Computed values

## Ga<sub>2</sub>ScInO<sub>6</sub> (R3, #146), -1% biaxial strain parallel to (0001)
DFT (PBEsol) results
calculated smallest direct gap: 2.994 eV

## Co<sub>6</sub>IrNi (P-6m2, #187)
DFT (r2SCAN) results
formation energy: -0.01 eV atom⁻¹

## HfCl4 (C2/c)
hybrid DFT (HSE06) results
calculated smallest direct gap: 5.171 eV

## Al<sub>2</sub>PAs (P-4m2, #115), uniaxial [110] strain of +2%
GW (G₀W₀@PBEsol) results
calculated smallest direct gap: 1.969 eV

## HfTi<sub>3</sub>C<sub>3</sub>N (R3m, #160)
DFT (PBEsol) results
lattice constant a: 3.090 Å
c-axis length: 30.03 Å
mass per unit volume: 7.466 g/cm³
mean NN distance: 2.161 Å
d<sub>min</sub>(Hf–first shell): 2.207 Å
distance from Hf to its farthest first-shell neighbor: 2.236 Å

## ScBi2AlO6 (R3)
DFT (PBE) results
average volume per atom: 12.8 Å3/atom

## 4H-silicon carbide, +0.5% biaxial strain parallel to (10-10)
PBE0@PBE results
calculated smallest direct gap: 5.013 eV
observed: unstrained SiC (cubic, F-43m): smallest direct gap = 6.0 eV (300 K)

## wurtzite mercury telluride
DFT (PBEsol) results
average volume per atom: 34.6 Å3/atom
observed: HgTe (F-43m): volume = 33.85 Å³/atom (diffraction)

## NbMoS<sub>4</sub> (Pm, #6)
PBE+D3(BJ) results
average volume per atom: 17.6 Å3/atom

## Co<sub>4</sub>ZnGa<sub>11</sub> (P2/m, #10)
DFT (PBE) results
average volume per atom: 15.9 Å3/atom

## CuPt-ordered In2PAs (R3m), -2% biaxial strain in the (0001) plane
DFT (PBE) results
remark: without LO-TO splitting
ω<sub>max</sub>(Γ): 295 1/cm

## Pb<sub>2</sub>ZrNbO<sub>6</sub> (P4mm, #99), 7.5 GPa
SevenNet-l3i5 (machine-learned potential) results
average volume per atom: 13.9 Å3/atom